MnCo$_3$Ga$_4$ (I4/mmm, no. 139) / r2SCAN meta-GGA / density ρ: 8.61 g/cm3 / energy above the convex hull of competing phases: 97 meV per atom / energy of cohesion: 3.70 eV/atom / DOS at the Fermi level: 0.34 per eV per atom
B11 TiAu (P4/nmm, no. 129) / derived from r2SCAN and from the RPA on formation and cohesion (on r2SCAN's orbitals) / formation energy difference (RPA − DFT): 0.031 eV/atom
MnFe$_7$(211) (Im$\bar{3}$m, no. 229) / r2SCAN meta-GGA / surface energy per unit area: 2.4 J/m2
Ca$_3$Ni$_7$C$_2$ (R$\bar{3}$m, no. 166) / PBEsol+DMFT at 600 K with a fixed double counting / percentage of magnetic-ion-derived states at the poorer edge of the DMFT gap E$_g$, reported as 0 if E$_g$ is zero or set by a wide band: 0.00 %
NaYCl$_4$ (P$\bar{1}$, no. 2) / HSE06 hybrid DFT / calculated direct band gap: 5.88 eV / calculated fundamental gap including spin–orbit effects: 5.81 eV
Cu4ZrSe4 (P-43m) / r2SCAN meta-GGA / density ρ: 5.87 g/cm3 / energy above the convex hull of competing phases: 57 meV per atom / energy of cohesion: 4.07 eV/atom
Sr$_3$Fe$_2$O$_5$ (Immm, no. 71) / r2SCAN+U / density ρ: 5.18 g/cm3 / energy above the convex hull of competing phases: 15 meV per atom
Zr$_5$Sb$_4$ (P6$_3$/mcm, no. 193) / r2SCAN meta-GGA / density ρ: 7.82 g/cm3 / energy above the convex hull of competing phases: 49 meV per atom / energy of cohesion: 5.07 eV/atom / DOS at the Fermi level: 0.70 per eV per atom
ZrP2Se6 (P42/m) / HSE06 hybrid DFT / calculated direct band gap: 1.93 eV
FeAlTiO5 (Cmc21) / r2SCAN+U / density ρ: 4.05 g/cm3 / energy above the convex hull of competing phases: 37 meV per atom
ordered SrSe$_{0.25}$S$_{0.75}$ (C2/m, no. 12) / r2SCAN meta-GGA / bulk modulus B$_0$: 50 GPa
Mg$_4$Cu (P4/nbm, no. 125) / r2SCAN meta-GGA / cell volume per atom: 21 Å³ per atom
magnesium scandium sulfide (MgSc$_2$S$_4$) (Fd$\bar{3}$m, no. 227) / TASK / calculated band gap: 2.7 eV; vs lab value: band gap 3.0 eV (powder, 300 K, optical)
Sr$_5$CaO$_6$ (C2/m, no. 12) / AFQMC on cohesion (with the RPA's size correction) / AFQMC cohesive energy: 5.26 eV/atom / ratio of the correlation contribution to the total cohesive energy: 35.8 %
Tb$_2$PtGe$_3$(30$\bar{3}$1) (P6/mmm, no. 191) / r2SCAN meta-GGA / surface energy per unit area: 1.1 J/m2
D03 Fe3Ga (Fm-3m), (110) surface / DFT (PBEsol) / vacuum work function: 4.8 eV
BaCaSn (Pnma, no. 62) / HSE06 hybrid DFT / magnetic moment: 0.0 μB per atom
Sc$_2$Ti$_2$O$_7$ (C2/m, no. 12) / derived from r2SCAN and from AFQMC on cohesion (with the RPA's size correction) / E$_{coh}$/V (AFQMC): 0.5217 eV/Å³
TiV$_2$O$_4$ (Imma, no. 74) / r2SCAN+U / density ρ: 4.57 g/cm3 / energy above the convex hull of competing phases: 65 meV per atom
orthorhombic Mn2B (Fddd) / r2SCAN meta-GGA / magnetic moment: 0.0 μB per atom
YFe$_2$Al$_2$B (P4/mmm, no. 123) / r2SCAN meta-GGA / magnetic moment: 0.0 μB per atom
ReRh$_2$Pt$_2$ (I4/mmm, no. 139) / r2SCAN meta-GGA / shear modulus of elasticity: 124 GPa / modulus of elasticity in tension: 327 GPa
ordered CdSnSb$_{1.5}$P$_{0.5}$ (C2, no. 5) / HSE06 hybrid DFT / calculated direct band gap: 0.35 eV / calculated fundamental gap including spin–orbit effects: 0.21 eV
Mg$_8$Mn$_3$O$_{11}$ (R$\bar{3}$m, no. 166) / the RPA on the spins' coupling (on r2SCAN+U's orbitals) / RPA energy gain of ferromagnetic over antiparallel alignment: -45 meV per magnetic atom